VRh (P2/m); r2SCAN; D(E) averaged from about 0.2 eV below to about 0.2 eV above EF 0.698 states/eV per atom
SiTa (Pnma, No. 62), uniaxially strained by -0.5% along [001]; HSE06; softest optical mode frequency at q = 0 (negative if unstable) 103.0 cm⁻¹
zinc peroxide (ZnO2) (Pa-3, No. 205), -3% equibiaxial strain in (001); SevenNet-l3i5 (machine-learned potential); strain energy Es 12.69 meV/atom; mean biaxial stress (tension positive) -7.022 GPa
MoV5 (Cmmm, No. 65); r2SCAN; D(E) averaged from about 0.2 eV below to about 0.2 eV above EF 1.360 states/eV per atom
Au2PdInSb (P3m1); r2SCAN; average volume per atom 21.7 Å³/atom
AsGa3Hg3Sb2Te3 (Cm, No. 8); PBEsol (remark: doubtful: it relaxed to a cell whose proportions differ from the given one's by over 8%); E_form -0.13 eV per atom
CdPb4Se2Te3 (R3m, No. 160); r2SCAN-L; average volume per atom 31.4 Å³/atom
BaNi4Si4Sr3 (I4mm, No. 107), at a pressure of 3 GPa; N12; average volume per atom 19.4 Å³/atom
Cu3SSe3V (R3m, No. 160); PET-OMAD-S+D3(BJ) (machine-learned potential); second-order elastic constant C44 27.80 GPa; Poisson's ratio from the Hill-averaged bulk and shear moduli 0.282; longitudinal wave speed cL in a polycrystal 3.792 km s⁻¹; speed of sound (shear waves, polycrystal) 2.091 km s⁻¹; θD^el 259.5 K
indium oxide (In2O3) (C2/m, No. 12); PBEsol; average volume per atom 13.2 Å³/atom; vs experiment: In2O3 (R-3c): volume 12.61 Å³/atom (diffraction)
Mo2W (P4/mmm, No. 123); r2SCAN; calculated density 13.23 g/cm³; mean nearest-neighbour distance 2.733 Å; cell parameter a 3.156 Å; c 9.470 Å; ⟨dNN⟩ (W site, 8-fold coordination) 2.735 Å
As6B2GaIn3 (P3m1, No. 156); r2SCAN; E_form -0.01 eV per atom
La2Sc (Cmcm, No. 63); SG4; D(E) averaged from about 0.4 eV below to about 0.4 eV above EF 1.703 states/eV per atom
rock-salt ZrC (Fm-3m), +3% biaxial strain in the (110) plane; WC; D(E) averaged from about 0.2 eV below to about 0.2 eV above EF 0.159 states/eV per atom; ⟨vF⟩ 5.475 10⁵ m/s
BiGa3In3P5 (Cm, No. 8); optB86b-vdW; theoretical band gap Eg 0.00 eV
Ni2RhZn3 (P4/mmm, No. 123); HSE06; D(E) averaged from about 0.2 eV below to about 0.2 eV above EF 0.233 states/eV per atom
AlN2Sc (C2/m, No. 12), -3% equibiaxial strain in (100); r2SCAN; strain energy Es 33.98 meV/atom; mean biaxial stress (tension positive) -19.25 GPa
C15 TaV2 (Fd-3m, No. 227), +1.6% equibiaxial strain in (111); HISS (remark: without LO-TO splitting); maximum zone-center phonon frequency (no LO-TO splitting) 305 cm⁻¹
Be2F5Rb (C2, No. 5), [001]–[010] shear strain: +4.5%; HSE06; theoretical band gap Eg 9.31 eV
AuCuV2 (P4mm, No. 99); PET-MAD-S 1.6 (machine-learned potential); bulk elastic modulus 171 GPa
AgBMgO3 (P-1, No. 2); SevenNet-0 (machine-learned potential); softest optical mode frequency at q = 0 (negative if unstable) 59.84 cm⁻¹
LaSe4Y (C2/m, No. 12); HISS; G_Hill 22.66 GPa; Hill Young's modulus EH 60.52 GPa; highest zone-center phonon frequency of the computed cell 310.8 cm⁻¹; Poisson's ratio from the Hill-averaged bulk and shear moduli 0.335; longitudinal wave speed cL in a polycrystal 4.151 km s⁻¹; speed of sound (shear waves, polycrystal) 2.066 km s⁻¹
AuClI2K4 (P2/m, No. 10); r2SCAN (remark: without LO-TO splitting); maximum zone-center phonon frequency (no LO-TO splitting) 141 cm⁻¹
2H-tantalum disulfide, uniaxially strained by +1.5% along [11-20]; BEEF-vdW; average volume per atom 21.2 Å³/atom; vs experiment: unstrained TaS2 (P63/mmc): volume 19.18 Å³/atom (diffraction)